Crystal & Space group & Theory & Bulk modulus B0 [GPa] & lab value \\
\hline
orthorhombic CaYB3O7 & No. 35 & r²SCAN & 200 & - \\
tetragonal Cs2LiCu5Se6 & No. 115 & r²SCAN & 30 & - \\
triclinic BiZn4Sb7O16 & No. 1 & r2SCAN+rVV10 & 52 & - \\
olivine-type Mg2GeS4 & - & r²SCAN & 58 & - \\
monoclinic Cu13Al2SnS16 & No. 8 & r²SCAN & 75 & - \\
rutile SnO2 & P42/mnm & r²SCAN & 207 & bulk modulus = 205 GPa \\
LiSc7B8O4 & P-3m1 & r²SCAN & 156 & - \\
NaAg7Ta8O24 & R3 & r²SCAN & 176 & - \\
tetragonal Sc4SbTe3 & No. 139 & r2SCAN+rVV10 & 70 & - \\
YZr2Pt2AuSb4 & I-42d & r²SCAN & 116 & - \\
CaMg2Bi2 & P-3m1 & r²SCAN & 39 & bulk modulus = 37 GPa (synchrotron XRD in a diamond anvil cell) \\
tetragonal Cs2RbBaBi4O12 & No. 123 & r2SCAN+rVV10 & 115 & - \\